First-principles data

TaCs3Se2Po2 in Fmm2, orthorhombic was studied in r2SCAN+rVV10, where its formation energy equals -1.05 eV/atom.

Within HSE06, the Nb-Al compound Nb3Al5 in Cmmm, orthorhombic (remark: doubtful: it includes the strain energy of another functional's geometry) is found to have a formation energy of -0.39 eV/atom.

Within HSE06+BSE, the lead aluminum niobium oxide Pb2AlNbO6 in Fm-3m, cubic is found to have a refractive index at 589 nm with excitons of 2.735.

Within HSE06, the tantalum phosphide Ta3P5 in Cmcm, orthorhombic ((010) in-plane biaxial strain of +3%) is found to have a density of states within about 0.4 eV of the Fermi level of 0.397 states/eV per atom, an energy relative to the unstrained cell of 19.13 meV/atom and a mean in-plane stress, positive in tension of 5.258 GPa.

Within rVV10, ScInS3 in P21/m (+0.75% uniaxial strain along [010]) is found to have a calculated band gap of 1.47 eV.

Within PBEsol, the potassium iodide KI2 in C2/m, monoclinic is found to have a volume of 46.3 Å³/atom.

Within HSE06, B2NP in P3m1, trigonal (pressure: 8 GPa) is found to have a calculated band gap of 0.82 eV.

Within r²SCAN, the Mg-Sn compound MgSn5 in P-62m, hexagonal (+2.25% uniaxial deformation along [0001], cell otherwise fixed) is found to have a calculated band gap of 0.00 eV.

the Ir-Pt compound Ir5Pt in Cmmm, orthorhombic ((001) biaxial strain, ε_∥ = +2%, ε_⊥ = 0) was studied in r²SCAN, where its density of states within about 0.2 eV of the Fermi level equals 1.028 states/eV per atom, its energy relative to the unstrained cell equals 27.56 meV/atom and its mean in-plane stress, positive in tension equals 14.48 GPa.

In2GeS in R-3m was studied in HSE06, where its lowest optical phonon at the zone centre (negative if imaginary) equals 76.76 cm⁻¹.

the Zr-Ti-Au compound Zr2TiAu in P4/mmm, tetragonal was studied in WC+SOC, where its calculated band gap equals 0.00 eV.

Measurements on CaV2O6 (C2/m) find a formation enthalpy of -2329 kJ/mol (298 K, Kubaschewski's thermochemical tables). Within r²SCAN, CaV2O6 in C2/m is found to have a formation energy of -2.84 eV/atom.

Within PBEsol, Cs2Sr2PBi in P4mm, tetragonal ((100) in-plane biaxial strain of -1.5%) is found to have a lowest optical phonon at the zone centre (negative if imaginary) of 23.98 cm⁻¹.

Within MACE-MPA-0 (machine-learned potential), δ-TiCu in P4/mmm is found to have a highest zone-centre vibration of the computed cell of 259.3 cm⁻¹.

Within optPBE-vdW, the silver manganese zirconium selenide Ag2MnZrSe4 in Fmm2, orthorhombic is found to have a net magnetic moment of 0.00 μB/atom.

Within rVV10, the Mg-Al-Sn compound Mg4AlSn in P4/mmm, tetragonal is found to have a formation energy of -0.01 eV/atom.

the beryllium silver tin telluride BeAg2SnTe4 in I-42m, tetragonal was studied in PBEsol, where its elastic constant C33 equals 66.64 GPa, its elastic constant C44 equals 22.51 GPa, its Poisson's ratio (Hill average) equals 0.353, its longitudinal speed of sound in a polycrystal equals 3.408 km/s, its transverse speed of sound in a polycrystal equals 1.623 km/s and its elastic Debye temperature equals 176.1 K.

the zinc palladium platinum silicide Zn2Pd3PtSi4 in C2, monoclinic was studied in PBEsol, where its formation energy equals -0.45 eV/atom.

NdCu2Ge2 in I4/mmm was studied in PBEsol+SOC, where its net magnetic moment equals 0.65 μB/atom.

Within PBEsol, the lead mercury selenide PbHgSe2 in P3m1, trigonal (remark: doubtful: the gap is so narrow that the bands may be inverted) is found to have a hole mass (harmonic mean over directions) of 0.588 m_e.

the magnesium molybdenum phosphide Mg3MoP4 in Pmn21, orthorhombic (+1% uniaxial deformation along [100], cell otherwise fixed) was studied in HSE06, where its mean distance to the nearest neighbour equals 2.377 Å, its shortest distance from Mg to its first shell of neighbours equals 2.544 Å and its longest distance from Mg to its first shell of neighbours equals 2.602 Å.

YC (yttrium monocarbide) in Cmcm, orthorhombic was studied in HSE03, where its calculated band gap equals 0.00 eV.

Ga3Zn3Te2SeI3 in P31m, trigonal was studied in optB88-vdW, where its volume equals 31.1 Å³/atom.

Within HISS, GaAl2Ag3Au3Y3 in Imm2, orthorhombic is found to have a calculated band gap of 0.00 eV.